We ran DFT (LDA) on the point defect Se_N (site 2 of 2) in orthorhombic BeSiN2 [Pna21, no. 33] (1 in 32) and found that its net spin moment of the cell is 0.999 μB and its largest spin moment on one atom is 0.141 μB.
When Ir2 Li3 Mg2 Zn1 [C222, no. 21] is calculated with TM, the volume is 14 Å³/atom.
When AlB2-type CrB2 [P6/mmm, no. 191] is calculated with DFT (LDA), the density of states within about 0.4 eV of the Fermi level is 0.841 states/eV per atom, the spin polarisation near the Fermi level is 15.17 % and the largest spin moment on one atom is 0.199 μB. When it is measured, the ordered moment is 0.5 μB (hexagonal C32 (AlB2-type), single crystal, for Cr, neutron scattering).
We ran DFT (PBEsol) on the Co1 Mn1 Rh1 Zn1 (110) surface [F-43m, no. 216] (4.1 Å film) and found that its work function is 4.6 eV.